DFT results

When a (110)-oriented surface of Au4Al3 (space group I4/mmm, #139) (t_film = 12.2 Å) is calculated with PBEsol, the WF is 4.73 eV. When F substituting for O (site 1 of 2) in Rb4RhO5 (space group I4) (1 in 15) is calculated with PBEsol (remark: doubtful: the moment doesn't fit the electron count, so bands are partly filled on this k-mesh), the net spin magnetization integrated over the cell is 3.494 Bohr magnetons and the largest on-site spin moment is 1.139 Bohr magnetons. When a (100)-oriented surface of LiZnPO4 (space group I-4, #82) (t_film = 4.7 Å) is calculated with optB88-vdW, the electron affinity is 3.60 eV. We ran HISS on Ca2Ni (space group Cmcm) and found that its density of states within about 0.2 eV of the Fermi energy is 0.506 states/eV per atom. We ran r²SCAN on yttrium substituting for scandium (YSc) (13-fold site) in Sc4HfRu (space group P4/mmm, #123) (site fraction 1/16) and found that its a is 3.246 Å, its c is 12.66 Å, its ⟨d_NN⟩ (dopant site, 13-fold coordination) is 3.193 Å and its ΔV/V (per-atom volumes) is 1.483 %. We ran PBEsol on cadmium substituting for gallium (CdGa) (14-fold site) in ScRuGa3 (space group Pm-3m, #221) (site fraction 1/18) and found that its density of states within about 0.4 eV of the Fermi energy is 0.379 states/eV per atom. We ran MACE-MPA-0 (machine-learned potential) on a (010)-oriented surface of Ag2Nb3Se6Te (space group Amm2, #38) (t_film = 15.2 Å) and found that its specific surface energy is 0.66 J/m2. When ZnGa2SnN4 (space group I-4, #82) is calculated with r²SCAN, the a is 4.638 Å and the c is 9.197 Å. We ran mBEEF on a (110)-oriented surface of BaWN3 (space group C2/m, #12) (t_film = 14.9 Å) (remark: doubtful: it includes the strain energy of another functional's geometry) and found that its specific surface energy is 0.53 J/m2. We ran PBEsol on the (11-20) surface of TlCdCrCl6 (space group P312) (6.5 Å film) and found that its largest on-site spin moment is 2.616 Bohr magnetons. We ran HSE06 on a (10-10)-oriented surface of Sc2C (space group P-3m1, #164) (t_film = 8.5 Å) and found that its density of states within about 0.2 eV of the Fermi energy is 0.631 states/eV per atom. We ran r2SCAN+SOC on AgCuZnGeTe4 (space group I-4, #82) and found that its density of states within about 0.4 eV of the Fermi energy is 0.132 states/eV per atom. We ran rev-vdW-DF2 on Sc2SbSe (space group P-6m2, #187) (remark: doubtful: it includes the strain energy of another functional's geometry) and found that its ΔE_f is -1.30 eV/atom. We ran HSE06 on the (10-10) surface of GaAl2C (space group P63/mmc) (5.3 Å film) (remark: doubtful: it includes the strain energy of another functional's geometry) and found that its specific surface energy is 1.32 J/m2. When a (110)-oriented surface of HfTiAg2 (space group P4mm, #99) (t_film = 7.1 Å) is calculated with PET-OMAD-S (machine-learned potential), the specific surface energy is 1.71 J/m2. When the (100) surface of K2NaScF6 (space group I4/m) (8.9 Å film) is calculated with r2SCAN+D3(BJ), the specific surface energy is 0.80 J/m2. When wurtz-stannite AgCd2GaS4 is calculated with optB86b-vdW, the computed widest DOS gap near the Fermi level E_F is 1.046 eV and the computed HOMO-LUMO gap is 1.046 eV. In experiments on it, the band gap is 2.28 eV (single crystal, 297 K, optical absorption edge). We ran LDA on a (110)-oriented surface of CaScZnGa (space group F-43m, #216) (t_film = 12.2 Å) (remark: doubtful: it includes the strain energy of another functional's geometry) and found that its specific surface energy is 1.18 J/m2. When Cs2K2Zn4SbP3 (space group Cm, #8) is calculated with PBEsol, the ΔE_f is -0.38 eV/atom. We ran r²SCAN on a neutral potassium interstitial (K_i) in KGeF3 (space group P2_1/m, #11) (30 atoms/cell) and found that its computed widest DOS gap near the Fermi level E_F is 3.018 eV and its computed HOMO-LUMO gap is 0.351 eV. When the (100) surface of CaMgPt2Al (space group I-4m2) (12.3 Å film) is calculated with rev-vdW-DF2, the WF is 3.84 eV. We ran r2SCAN+SOC on a (100)-oriented surface of Y2Sc2AlN5 (space group C2/m, #12) (t_film = 14.1 Å) and found that its ionisation energy is 2.78 eV. When Na substituting for Ge in Sc5Ge3 (space group P63/mcm) (1 in 12) is calculated with HSE06, the energy of substitution is 4.79 eV. We ran r²SCAN on a thin film exposing the (001) face of Y2GeSb (thickness: approx. 8 Å, indexing: ordered cell) and found that its WF is 3.53 eV.